Task: estimate the r²SCAN+rVV10 result for K2AgZnBr5 (space group Cmc21).
Answer: hole effective mass along the a axis 0.83 m₀ and hole effective mass along [001] 6.6 m₀

Task: estimate the HSE06 result for LuFeH5 (space group Cmcm).
Answer: calculated min. direct gap 3.23 eV and bandgap calculated with spin–orbit coupling (SOC) 3.23 eV

Q: What does r²SCAN give for ordered ScHf0.5Zr0.5 (space group Pmm2)?
A: The CIE L* is 78, the CIELAB a* is 1, the color parameter b* is 8 and the colour coordinate C* (CIELAB) is 8.

Q: What does r²SCAN give for Y3FeAl3Ge2 (space group P-62m)?
A: The average volume of yttrium atoms by Bader partitioning is 15.7 Å3, the average volume of iron atoms by Bader partitioning is 24.1 Å3, the average volume of aluminum atoms by Bader partitioning is 14.8 Å3 and the average volume of germanium atoms by Bader partitioning is 29.9 Å3.

Q: What does r²SCAN give for zirconium monogermanide (space group Fm-3m)?
A: The CIE L* is 76, the CIELAB a* is 2, the color parameter b* is 4 and the colour coordinate C* (CIELAB) is 4.

Task: estimate the r²SCAN result for Ba3GaGe3 (space group Imm2).
Answer: EFG Vzz (Ga) -1.78 ×10²¹ V/m², EFG asymmetry parameter η at the Ga site 0.82, Ga quadrupolar coupling magnitude 7.37 MHz and position of the highest-frequency peak in the gallium NQR spectrum 4.07 MHz

Task: estimate the r²SCAN result for Au7Sn5 (space group P-1).
Answer: bare plasma frequency ωpl 6.44 eV, Fermi velocity vF (rms) 9.88 ×10⁵ m/s, λ × ρ0 12.4 ×10⁻¹⁶ Ω m², minimum plasma frequency 5.60 eV, maximum plasma frequency 6.94 eV and ρλ along the most favorable axis 10.9 ×10⁻¹⁶ Ω m²

In the lab, C8H30N4O12P4 (P-1) shows a volume of 7.98 Å³/atom (298 K, diffraction).
Q: What does r²SCAN+rVV10 give for C8H30N4O12P4 (space group P-1)?
A: The average volume per atom is 7.7 A^3/atom.

Task: estimate the r²SCAN result for Y2Pt4ZnAl3 (space group P-4m2).
Answer: mean net atomic charge of Y from Bader analysis 1.83 e, mean net atomic charge of Pt from Bader analysis -2.37 e, mean net atomic charge of Zn from Bader analysis 0.23 e and mean net atomic charge of Al from Bader analysis 1.86 e

Task: estimate the HSE06 result for Rb4KZn3F12 (space group Im-3m).
Answer: calculated band gap in one spin channel 7.66 eV

Task: estimate the r²SCAN result for Ca3Pt4In7 (space group C2/m).
Answer: average volume of calcium atoms by Bader partitioning 14.4 Å3, average volume of platinum atoms by Bader partitioning 28.9 Å3 and average volume of indium atoms by Bader partitioning 22.1 Å3

Task: estimate the r²SCAN result for LaSc5Mg4 (space group P4/mmm).
Answer: maximum spin moment within an atomic sphere 0.43 Bohr magnetons

Task: estimate the r²SCAN result for CaPtAgAl5 (space group Imm2) (remark: metallic, and in good metals electrons carry most of the heat).
Answer: B/G ratio 1.87, longitudinal elastic wave velocity (vl) 5.37 km/s, transverse elastic wave velocity vt 3.00 km/s, average sound velocity 3.34 km/s, Debye temperature (ΘD) 375 K and minimum lattice thermal conductivity 0.90 W/m-K

Q: What does r²SCAN+rVV10 give for La2RhS (space group Cmcm)?
A: The DOS(EF) is 0.59 per eV per atom.

Task: estimate the HSE06 result for C10H9N3O4 (space group P-1).
Answer: calculated bandgap 3.13 eV

Task: estimate the r²SCAN+rVV10 result for CsRaVSe4 (space group P21/m).
Answer: calculated bandgap 1.34 eV

Task: estimate the r²SCAN result for BaCaPb (space group Pnma).
Answer: modulus of rigidity 18.6 GPa, Young's modulus 45.6 GPa, Poisson's coefficient ν 0.23, D_calc 5.47 g/cc, modulus of hydrostatic compression 27.5 GPa and AU 0.32

Task: estimate the r²SCAN result for HfNbGaC (space group P-3m1) (remark: metallic, and in good metals electrons carry most of the heat).
Answer: electronic contribution to the thermal conductivity at 300 K (Wiedemann–Franz law) 18 W/m-K, B/G ratio 1.45, longitudinal elastic wave velocity (vl) 5.78 km/s, transverse elastic wave velocity vt 3.46 km/s, average sound velocity 3.83 km/s, Debye temperature (ΘD) 459 K and minimum lattice thermal conductivity 1.1 W/m-K

Task: estimate the r²SCAN result for Ta4GaC2 (space group Cmcm).
Answer: per-atom electron population of the occupied Ta(5d) states 3.9, EF-referenced center of mass of the occupied Ta 5d partial DOS -3.45 eV, per-atom electron population of the occupied Ga(4s) states 1.1, EF-referenced center of mass of the occupied Ga 4s partial DOS -7.82 eV, per-atom electron population of the occupied Ga(4p) states 2.5 and EF-referenced center of mass of the occupied Ga 4p partial DOS -3.51 eV

Task: estimate the r²SCAN result for lithium bisulfide (space group Ama2).
Answer: electron effective mass along the b axis 0.46 m₀, effective mass of electrons along the crystallographic c axis 0.50 m₀ and electron m* (∥ a) 0.88 m₀

Q: What does r²SCAN give for Pd3PtAl4 (space group R3)?
A: The bare intraband plasma frequency ħω_p is 3.68 eV, the lowest bare plasma energy over all polarisations is 3.57 eV, the energy of the lowest plasmon mode is 19.25 eV, the localised surface plasmon Q factor (−ε1/ε2) for 633 nm light is 0.24, the solar absorptance of an opaque sample is 45 % and the visible transmittance T_vis at a film thickness of 10 nm is 33 %.

Q: What does r²SCAN give for Ta3AsTe3 (space group P63/m)?
A: The DOS(EF) is 0.24 per eV per atom.

Q: What does r²SCAN+rVV10 give for C10H16N2O7 (space group P1)?
A: The minimum H–O interatomic distance is 0.97 Å, the minimum H–N interatomic distance is 1.01 Å, the minimum C–H interatomic distance is 1.08 Å, the minimum C–O interatomic distance is 1.22 Å, the minimum C–N interatomic distance is 1.33 Å and the shortest C–C distance is 1.36 Å.

Task: estimate the r²SCAN+rVV10 result for CsLiBeBr4 (space group P21/m).
Answer: hole eff. mass (b direction) 0.53 m₀ and hole effective mass along the a axis 7.7 m₀

Task: estimate the r²SCAN shifted to the HSE06 gap result for CeOS (space group P4/nmm).
Answer: ordinary index no at 589 nm (E ⊥ c) 3.69 and refractive index along the c axis at 589 nm 3.75

Q: What does r²SCAN give for FrNaSO4 (space group P21/m)?
A: The electron effective mass along the b axis is 0.44 m₀, the conduction-band effective mass at 24° from [101] is 0.45 m₀ and the me* along [10−1] is 0.48 m₀.

Task: estimate the r²SCAN+U+rVV10 result for Ag3MnCl8 (space group C2/m).
Answer: average volume of silver atoms by Bader partitioning 16.9 Å3, average volume of manganese atoms by Bader partitioning 11.2 Å3 and average volume of chlorine atoms by Bader partitioning 27.5 Å3

Task: estimate the r²SCAN result for LaIr2Al2 (space group P4/nmm).
Answer: average volume per atom 18.9 A^3/atom

Q: What does r²SCAN give for MgNiB4 (space group Cmmm) (remark: metallic, and in good metals electrons carry most of the heat)?
A: The B/G ratio is 1.63, the longitudinal elastic wave velocity (vl) is 9.32 km/s, the transverse elastic wave velocity vt is 5.41 km/s, the average sound velocity is 6.01 km/s, the Debye temperature (ΘD) is 872 K and the minimum lattice thermal conductivity is 2.7 W/m-K.

Experimentally, HfSiTe (P4/nmm) has a density of 8.47 g/cm³ (calculated from lattice parameters).
Q: What does r²SCAN+rVV10 give for hafnium silicon telluride (space group P4/nmm)?
A: The modulus of rigidity is 43.3 GPa, the Young's modulus is 102 GPa, the Poisson's coefficient ν is 0.18, the D_calc is 8.35 g/cc, the modulus of hydrostatic compression is 39.8 GPa and the AU is 2.8.

Task: estimate the r²SCAN+rVV10 shifted to the HSE06 gap result for TiCl4·5H2O (space group C2/c).
Answer: refractive index n (λ → ∞) 1.76, clamped-ion dielectric permittivity ε(∞) 3.09, 589 nm refractive index 1.82, long-wavelength Δn 0.086, birefringence (λ = 589 nm) 0.106 and constringence 17

Task: estimate the r²SCAN result for CaLaAgGa (space group F-43m).
Answer: per-atom electron population of the occupied Ga(4s) states 1.4, EF-referenced center of mass of the occupied Ga 4s partial DOS -5.78 eV, per-atom electron population of the occupied Ga(4p) states 2.7 and EF-referenced center of mass of the occupied Ga 4p partial DOS -1.15 eV